Simulation summary

| formula | symmetry | case | functional | remark | result | measured |
|---|---|---|---|---|---|---|
| Cd3 S5 Se1 Zn3 | P3m1 | - | DFT-PBEsol | - | a 3.977 Å; c-axis length 19.69 Å | - |
| Ga3 S2 Se1 | C2/m | two-dimensional crystal, 1 layer | PBEsol+D3 | doubtful: it includes the strain energy of another functional's geometry | E_f -0.6 eV/atom | - |
| Cs4 Sn1 Te4 | P-43m | - | DFT-r2SCAN | doubtful: it includes the strain energy of another functional's geometry | E_f -1.0 eV/atom | - |
| (001) Pd1 Si1 surface | P2_13 | 7.3 Å film | WC | - | computed bandgap energy 0.0 eV | bulk Pd1 Si1 (B31, Pnma): band gap 0 eV (a metal, no gap) |
| Cl6 Mn1 Sn1 | R3 | - | rev-vdW-DF2 | - | maximum site-projected spin moment 4.395 Bohr magnetons | - |
| C2 Mo1 Ta1 | P-6m2 | neutral Mo vacancy, 36-atom cell | DFT-PBEsol | - | density of states within about 0.4 eV of the Fermi energy 0.452 states/eV per atom | - |
| (11-20) Ir1 Ru1 surface | R-3m | 5.4 Å film | DFT-PBE | - | γ_surf 2.9 J m-2 | - |
| CdCl2 | R-3m | - | vdW-DF-cx | doubtful | directionally averaged hole effective mass (harmonic mean) 1.536 mₑ | - |
| C1 Ti1 | P6_3/mmc | neutral Ti vacancy, 32-atom cell | DFT (LDA) | - | density of states within about 0.4 eV of the Fermi energy 0.258 states/eV per atom | - |
| Ge1 S3 Se3 Sn2 | Cm | two-dimensional crystal, 1 layer | PBE0@PBE | doubtful | conduction band minimum below the vacuum level 4.8 eV | - |
| (010) Co1 Cu1 Ge1 Si1 surface | Pmn2_1 | 5.6 Å film | WC | doubtful: it includes the strain energy of another functional's geometry | γ_surf 1.8 J m-2 | - |
| Hf1 O8 Si2 Sn1 | I-4m2 | - | DFT-HSE06 | doubtful: it includes the strain energy of another functional's geometry | ΔH_mix relative to HfSiO4 (I41/amd) and SnSiO4 (I41/amd) -2.961 meV/atom | - |
| (001) O4 Ti1 Zr1 surface | P2/c | 12.7 Å film | DFT-r2SCAN | - | ionization potential 6.3 eV | - |
| (001) F2 H1 Na3 surface | C2/m | 12.7 Å film | DFT-PBEsol | - | conduction band minimum below the vacuum level 0.7 eV | - |
| Au2Cu2InSn | I4mm | (100) surface, 8.0 Å film | DFT-PBEsol | - | avg. NN distance rNN 2.640 Å; vertical distance between the film's topmost and bottommost nuclei 6.019 Å; shortest nearest-neighbor distance 2.522 Å | - |
| rutile GeO2 | - | - | PBE+D3(BJ) | - | average volume per atom 10 Å³/atom | volume 9.20 Å³/atom (diffraction) |
| rock-salt PbTe | Fm-3m | (001) surface, 12.9 Å film | DFT-PBEsol | doubtful: the k-points may have missed a band edge, or a crossing of bands | conduction band minimum below the vacuum level 3.5 eV | PbTe (cubic, Fm-3m): electron affinity 4.6 eV (298 K) |
| (110) Pb4 S1 Se3 surface | P4/mmm | 6.0 Å film | r2SCAN+rVV10 | - | ionization potential 4.5 eV | - |
| Mg1 Se3 Sn4 Te2 | Cm | - | DFT-PBEsol | doubtful: it includes the strain energy of another functional's geometry | E_f -0.5 eV/atom | - |
| K4 P2 Zn1 | R-3m | - | PBE0@PBE | - | computed bandgap energy 2.3 eV | - |
| Al1 Ni1 | - | (110) thin film, about 8 Å thick, with Ga for the outermost Al | DFT (LDA) | - | work function 5.0 eV | - |
| (010) Hg1 P4 surface | P2_1/c | 15.6 Å film | r2SCAN+rVV10 | - | ionization potential 5.1 eV | - |
| (0001) corundum-type In2O3 surface | R-3c | 4.9 Å film | HSE06@PBE | - | computed bandgap energy 2.6 eV | bulk In2O3 (corundum type, R-3c): band gap 3.0 eV (approximate) |
| (100) Cr1 Mn1 Nb2 P2 surface | Pmn2_1 | 7.0 Å film | DFT-PBEsol | - | avg. NN distance rNN 2.375 Å; vertical distance between the film's topmost and bottommost nuclei 5.460 Å; shortest nearest-neighbor distance 2.243 Å | - |
| Cd4 S3 Se1 | P-43m | - | DFT-PBE | - | highest Gamma-point phonon wavenumber of the calculated cell 260.9 cm⁻¹; ΔH_mix relative to CdSe (F-43m) and CdS (F-43m) 4.708 meV/atom | - |
| Ti2C | R-3m | (11-20) surface, 6.2 Å film | DFT-PBEsol | doubtful: it includes the strain energy of another functional's geometry | γ_surf 3.3 J m-2 | - |
| galena (PbS) | - | neutral S on the Pb site, 32-atom cell | DFT-PBE | doubtful: the moment doesn't fit the electron count, so bands are partly filled on this k-mesh | total magnetic moment per cell 1.875 Bohr magnetons; maximum site-projected spin moment 0.455 Bohr magnetons | - |
| PdNi | R-3m | Co substituting for Ni, 1 in 16 | DFT-PBEsol | - | energy of substitution 0.0 eV | - |
| MnRh | - | (110) film, about 8 Å thick | revPBE | - | density of states within about 0.2 eV of the Fermi energy 1.019 states/eV per atom; spin polarisation near the Fermi level 39.97 %; maximum site-projected spin moment 3.694 Bohr magnetons | - |
| Mo2 S3 Te1 | Cm | two-dimensional crystal, 1 layer | r2SCAN+D3(BJ) | - | ionization potential 5.6 eV | - |
| Ge1 La1 O5 Y1 | Pc | As substitutional on O (site 4 of 10), 1 in 20 | DFT-PBE | - | mean separation between the doped site and its nearest neighbour (NN) 2.304 Å; lattice volume change on a per-atom basis 5.381 % | - |
| InGaN2 | P3m1 | - | DFT-PBE | - | computed bandgap energy 0.4 eV | In0.5Ga0.5N (alloy, wurtzite, P63mc): band gap 1.75 eV (film, 295 K, optical absorption) |